Computed values

We ran PBE on a two-dimensional crystal of 2H-WSSe (space group P63mc, no. 186) (layer number N = 1) and found that its calculated minimum direct band gap is 1.857 eV. As measured, WSSe (alloy, P63/mmc) has an optical gap of 1.77 eV (1 layer, micro-photoluminescence peak). We ran PBE0@PBE on BiSb3Se2Te4 (space group Cm, no. 8) (remark: doubtful: the step to a band edge, which was taken from another method's bands, may not hold here) and found that its calculated minimum direct band gap is 0.261 eV. When a (001)-oriented slab of Pt2GeSi (film thickness ~7 Å, plane indexed on the ordered lattice, Sn replacing the outermost Ge atoms) is calculated with r2SCAN+rVV10, the DOS within ~0.2 eV of E_F is 0.334 states/eV per atom. When Al10As2Sb3P5 (space group Pm, no. 6) is calculated with PBEsol, the V/N is 23 A^3/atom. When the (11-20) surface of PbCdSSe (space group R3m, no. 160) (t_film = 4.2 Å) is calculated with HSE06, the calculated band gap E_g is 2.5 eV. We ran PBEsol on a Ti atom occupying an Al lattice site in rhombohedral perovskite BiAlO3 (1 out of 8) and found that its ΔE_sub is 0.8 eV. We ran PBEsol on a neutral Ga vacancy in InGaPAs (space group I212121, no. 24) (32-atom host supercell, chemical potentials taken from the elemental phases) and found that its E_f is 3.5 eV. We ran WC on ZnAl (space group R-3m, no. 166) and found that its DOS within ~0.4 eV of E_F is 0.323 states/eV per atom. We ran TPSS on a sheet of WMoS4 and found that its ionization potential (IP) is 5.9 eV. We ran PBE0 on the (0001) surface of 4H-Ge (space group P63/mmc, no. 194) (film thickness: 19.7 Å, termination: H) and found that its calculated band gap E_g is 1.4 eV. When a P atom occupying a Si lattice site (site 2 of 2) in Ge5Si (space group P3m1, no. 156) (1 out of 6) is calculated with LDA (remark: doubtful), the total spin moment m_s of the cell is 0.000 Bohr magnetons and the largest local magnetic moment (spin contribution) is 0.000 Bohr magnetons. When a two-dimensional crystal of In2SeS (space group R3m, no. 160) (layer number N = 1) is calculated with r2SCAN+D4, the cleaving energy is 0.2 J m-2.